Comparing methods with experiment: Young's modulus

NiBe (Pm-3m)
- experiment: 186 GPa (B2)
- calculated, r2SCAN meta-GGA: 190 GPa
- calculated, PET-OMAD-S (machine-learned potential): 223.1 GPa
- calculated, DFT (PBE): 141 GPa

spinel Co3O4
- experiment: 219 GPa (polycrystal, 295 K, resonant ultrasound spectroscopy)
- calculated, PBE0: 258 GPa
- calculated, DFT (PBE): 218 GPa
- calculated, DFT (PBEsol): 221 GPa

trigonal Mg3Bi2
- experiment: 36 GPa (by resonant ultrasound spectroscopy)
- calculated, DFT (PBEsol): 41.76 GPa
- calculated, HSE06 hybrid DFT: 40 GPa
- calculated, r2SCAN meta-GGA: 45 GPa

TaFe2 (P63/mmc)
- experiment: 282 GPa (nanoindentation)
- calculated, r2SCAN meta-GGA: 264 GPa
- calculated, DFT (PBEsol): 341 GPa

magnesite (MgCO3) (R-3c)
- experiment: 169.7 GPa (magnesite)
- calculated, PBE0: 172 GPa
- calculated, DFT (PBE): 154 GPa
- calculated, DFT-LDA: 183 GPa

zinc-blende ZnTe
- experiment: 61.1 GPa
- calculated, PBE0: 63 GPa
- calculated, r2SCAN meta-GGA: 65 GPa
- calculated, DFT (PBE): 57.47 GPa

MAX-phase Ti2AlN
- experiment: 235 GPa (ceramic, approximate; hot pressed at 1300 C, about 96% Ti2AlN with minor Ti3Al, TiN, Ti3AlN, ultrasonic)
- experiment: 285 GPa (211 MAX phase)
- experiment: 277 GPa (ultrasonic pulse echo)
- calculated, r2SCAN meta-GGA: 310 GPa
- calculated, DFT-LDA: 310 GPa
- calculated, DFT (PBE): 283 GPa

anorthite (CaAl2Si2O8) (P-1)
- experiment: 99 GPa (Ca-feldspar)
- calculated, r2SCAN meta-GGA: 113 GPa
- calculated, r2SCAN+rVV10: 113 GPa